DFT results

When a (100) thin film of zirconium dioxide (ZrO2) (≈7-Å-thick layer) is calculated with HSEsol, the calculated direct band gap is 5.035 eV. Experiment gives Mg0.5Zn0.5O (alloy, P63mc) a band gap of 4.5 eV (film). We ran DFT-PBE on ordered Mg0.5Zn0.5O in Cmmm, #65 and found that its calculated direct band gap is 2.013 eV. We ran DFT (LDA) on the Zn3SSe2 (100) surface in Cmc21, #36 (11.7 Å thick layer) and found that its calculated direct band gap is 1.980 eV. We ran HSE06@PBE on the Cd2ZnSSe2 (010) surface in Cm, #8 (4.2 Å thick layer) and found that its calculated direct band gap is 2.981 eV. As measured, HfS3 (monoclinic ZrSe3-type, P21/m) has a smallest direct gap of 2.3 eV (nanostructure, UV-vis-NIR absorption). When a 2D form of hafnium trisulfide (HfS3) in P21/m, #11 (1 ML) is calculated with HSE06@PBE, the calculated direct band gap is 2.081 eV. As measured, bulk ZrNiSn (half-Heusler, F-43m) has a smallest direct gap of 1.0 eV (single crystal, optical reflectivity with Kramers-Kronig analysis). We ran DFT (LDA) on the half-Heusler zirconium nickel tin (110) surface (4.3 Å thick layer) and found that its calculated direct band gap is 0.353 eV. When Na5ClBr4 in I4/mmm is calculated with DFT-HSE06, the calculated direct band gap is 5.386 eV. We ran DFT-PBE on the ordered GaP0.5Sb0.5 (100) surface in Pmn21, #31 (6.2 Å thick layer) and found that its calculated direct band gap is 0.958 eV. We ran DFT-HSE06 on the ScGaO3 (11-20) surface in R3c, #161 (10.3 Å thick layer) and found that its calculated direct band gap is 4.851 eV. We ran DFT-PBE on a (001) thin film of titanium dioxide (TiO2) (≈9-Å-thick layer) and found that its calculated direct band gap is 2.555 eV. When WS2 (P63/mmc) is measured, the smallest direct gap is 1.97 eV (roughly, as the A exciton's energy, at an unstated temperature, by spectroscopic ellipsometry, on exfoliated multilayer flakes). When a 2D form of tungsten disulfide (WS2) in P63/mmc, #194 (1 ML) is calculated with HSE06@PBE, the calculated direct band gap is 2.473 eV. Experimentally, bulk ScN (rock-salt, Fm-3m) has a smallest direct gap of 2.1 eV. When the rock-salt scandium nitride (001) surface (4.5 Å thick layer) is calculated with HSE06+D3(BJ), the calculated direct band gap is 1.543 eV. We ran DFT-PBEsol on the LiCuHBr (11-20) surface in R3m, #160 (7.5 Å thick layer) and found that its calculated direct band gap is 2.319 eV. In the lab, bulk In2O3 (Ia-3) shows a band gap of 2.6 eV. When the corundum-type indium(III) oxide (0001) surface in R-3c, #167 (9.7 Å thick layer) is calculated with DFT (LDA), the calculated direct band gap is 1.529 eV. We ran DFT-PBE on the ordered Sn0.5Si0.5C (11-20) surface in P3m1, #156 (8.4 Å thick layer) and found that its calculated direct band gap is 0.305 eV. Experimentally, bulk GaP (sphalerite, F-43m) has a smallest direct gap of 2.9 eV. We ran PBE0@PBE on the zinc-blende gallium phosphide (110) surface in F-43m, #216 (7.8 Å thick layer) and found that its calculated direct band gap is 3.234 eV. Experiment gives LiNbO3 (R3c) a smallest direct gap of 4.12 eV (optical absorption). We ran HSE06@PBE on ferroelectric LiNbO3 in R3c and found that its calculated direct band gap is 5.483 eV. We ran DFT-PBE on the ordered In0.5Al0.5As0.5Sb0.5 (11-20) surface in P3m1, #156 (13.0 Å thick layer) and found that its calculated direct band gap is 0.697 eV. We ran LDA (VWN) on a sheet of Sc2Ge2S5 in P-3m1 (2 layers) and found that its calculated direct band gap is 0.914 eV. Experimentally, AlH3 (R-3c) has an optical gap of 3.72 eV (powder, UV-vis diffuse reflectance absorption edge). We ran r2SCAN+D3(BJ) on alpha-alane and found that its calculated direct band gap is 2.932 eV. When the ordered Hf0.5Ti0.5O2 (010) surface in P21/m, #11 (3.6 Å thick layer) is calculated with HSEsol, the calculated direct band gap is 5.550 eV. We ran PBE+D3 on a 2D form of ordered InSe0.5S0.5 in P3m1, #156 (4 monolayers) and found that its calculated direct band gap is 0.863 eV. We ran PBE+D4 on the ordered Cs0.5Rb0.5O (100) surface in Imm2, #44 (6.3 Å thick layer) and found that its calculated direct band gap is 0.577 eV. We ran PBE0@PBE on the alpha-HAlO2 (010) surface (5.7 Å thick layer) and found that its calculated direct band gap is 6.968 eV.